Simulation summary

| Crystal | Symmetry | Case | Method | Remark | Result | observed |
|---|---|---|---|---|---|---|
| Zn4SiS6 | Cc | - | GGA-PBEsol | - | volume per atom 19.2 Å3/atom | - |
| Cu3Au-type MnNi$_3$ | - | +1% (111) biaxial strain | r²SCAN | - | net magnetic moment μ 1.38 μ_B/atom | unstrained Ni0.75Mn0.25 (Pm-3m): saturation moment per atom 1.02 μB (atomically ordered) |
| hexagonal intermetallic LiPd | P$\bar{6}$m2 | -1.5% (10$\bar{1}$0) biaxial strain | GGA-PBE | - | DOS within ~0.2 eV of E$_F$ 0.310 states/eV per atom; average Fermi velocity 7.515 10⁵ m/s; strain energy per atom 3.034 meV per atom; mean biaxial stress (tension positive) -2.221 GPa | - |
| monoclinic Sr$_2$ZnWO$_6$ (strontium zinc tungsten oxide) | P2$_1$/c | +2% (001) biaxial strain | HSE06@PBE | doubtful: the step to a band edge, which was taken from another method's bands, may not hold here | theoretical bandgap 4.88 eV | - |
| FeRu | Pm-3m | - | GGA-PBEsol | not the ground state | volume per atom 12.4 Å3/atom | - |
| monoclinic FePS$_3$ | C2/m | - | rev-vdW-DF2 | not the ground state | minimum first-shell coordination distance d$_{min}$ of S 2.034 angstrom; distance from sulfur to the furthest atom in its first coordination sphere 2.065 angstrom | - |
| SnSiO4 | I41md | - | GGA-PBEsol | - | volume per atom 10.0 Å3/atom | - |
| In2GeSiO7 | Cm | +3% biaxial strain in the (001) plane | GW (G0W0@PBE) | - | theoretical bandgap 3.99 eV | - |
| LaPb2 | P6/mmm | - | PW91 | doubtful | average Fermi velocity 4.844 10⁵ m/s | - |
| In4Ga2P3As3 | Cm | -1.5% uniaxial strain along [001] | GGA-PBEsol | - | volume per atom 24.7 Å3/atom | - |
| trigonal HfTe$_2$ (hafnium telluride) | P$\bar{3}$m1 | - | GGA-PBE | doubtful: it includes the strain energy of another functional's geometry | formation energy per atom -0.81 eV per atom | - |
| tetragonal ZnAl$_2$SiO$_6$ | I4/m | - | r2SCAN+D3(BJ) | - | directionally averaged hole effective mass (harmonic mean) 1.713 m0 | - |
| tetragonal Ta$_2$Si (tantalum silicide) | I4/mcm | - | GGA-PBE | - | minimum optical phonon frequency ω$_{min}$ at the Γ point (imaginary modes negative) 104.4 1/cm | - |
| D022-TiGa3 | I4/mmm | +1.6% biaxial strain in the (100) plane | GGA-PBE | - | volume per atom 16.4 Å3/atom | unstrained TiGa3 (I4/mmm): volume 15.75 Å³/atom (diffraction) |
| tetragonal CaSnGe$_2$ (calcium tin germanide) | P4/mmm | - | PET-OMAD-S (machine-learned potential) | without LO-TO splitting | top zone-centre optical mode 215 1/cm | - |
| ZrPtSe4 | P2/m | - | PBE+D3(BJ) | - | formation energy per atom -0.76 eV per atom | - |
| monoclinic intermetallic Ir$_3$Rh | C2/m | - | GGA-PBEsol | - | a 8.957 angstrom; b 2.702 angstrom; c-axis length 4.675 angstrom; mass density 20.25 g/cm³; mean NN distance 2.690 angstrom; β (conventional cell) 99.98 ° | - |
| cubic CaZrO3 | Pm-3m | - | PET-OMAD-S (machine-learned potential) | - | volume per atom 13.7 Å3/atom | volume 12.99 Å³/atom (diffraction) |
| Cs2NiO2 | I4/mmm | -2.4% biaxial strain in the (001) plane | HSEsol | - | theoretical bandgap 3.79 eV | - |
| tetragonal NaMo$_2$O$_4$ (sodium molybdenum oxide) | I4$_1$/amd | - | GGA-PBEsol | doubtful: the average over energy may be far from the value at the Fermi level itself, and can even change the other way | DOS within ~0.4 eV of E$_F$ 0.501 states/eV per atom | - |
| monoclinic NaCrO$_2$ (sodium chromium oxide) | C2/m | +3% (001) biaxial strain | PBE+U | - | maximum local spin moment 2.845 Bohr magnetons | - |
| cubic intermetallic CoNiAl | F$\bar{4}$3m | - | r²SCAN | - | formation energy per atom 0.06 eV per atom | - |
| tetragonal TiCoNiSi$_2$ (titanium cobalt nickel silicide) | I$\bar{4}$m2 | - | PET-OMat-S (machine-learned potential) | - | minimum optical phonon frequency ω$_{min}$ at the Γ point (imaginary modes negative) 172.4 1/cm | - |
| monoclinic CdZn$_5$S$_3$Se$_3$ | Cm | - | SevenNet-0 (machine-learned potential) | - | shear modulus (VRH average) 23.06 GPa; Young's modulus (Voigt–Reuss–Hill average) 61.27 GPa | - |
| W2Se3S | - | sheet, +1% biaxial strain in its plane | GGA-PBE | - | electron effective mass 0.32 m0 | - |
| monoclinic Ga$_3$Al$_3$As$_5$Sb | Cm | +2% biaxial strain in (001), no Poisson relaxation | mBJ | - | electron effective mass 0.14 m0 | - |
| trigonal Pb$_5$SiC$_2$ | P3m1 | -0.75% (0001) biaxial strain | r²SCAN | - | DOS within ~0.2 eV of E$_F$ 0.488 states/eV per atom; strain energy per atom 1.007 meV per atom; mean biaxial stress (tension positive) -1.033 GPa | - |
| cubic Lu | Fm$\bar{3}$m | - | PET-MAD-S 1.6 (machine-learned potential) | - | shear modulus (VRH average) 13.72 GPa; Young's modulus (Voigt–Reuss–Hill average) 37.25 GPa; elastic modulus C$_{11}$ 50.84 GPa; elastic modulus C$_{12}$ 40.11 GPa; elastic modulus C$_{44}$ 25.20 GPa | Lu (P63/mmc): shear modulus 27.1 GPa; Lu (hcp, P63/mmc): Young's modulus 68.4 GPa (300 K) |
| orthorhombic InAlN$_2$ (indium aluminum nitride) | Pmn2$_1$ | - | GGA-PBE | - | theoretical smallest valence-to-conduction band gap at the same k-point 1.107 eV | Al0.5In0.5N (alloy, wurtzite, P63mc): optical gap 2.56 eV (film, sputtered on sapphire, degenerate n-type 10^20-10^21 cm-3, Burstein-Moss shifted) |
| rhombohedral Hg$_2$NF | R3m | - | PET-MAD-S 1.6 (machine-learned potential) | - | minimum optical phonon frequency ω$_{min}$ at the Γ point (imaginary modes negative) 20.21 1/cm | - |
| Se | Pbam | at 1 GPa | r²SCAN | - | DOS within ~0.2 eV of E$_F$ 0.449 states/eV per atom; average Fermi velocity 9.355 10⁵ m/s | - |
| cubic NaLaHf$_2$O$_6$ (sodium lanthanum hafnium oxide) | Fm$\bar{3}$m | - | PBE0@PBE | - | theoretical bandgap 5.65 eV | - |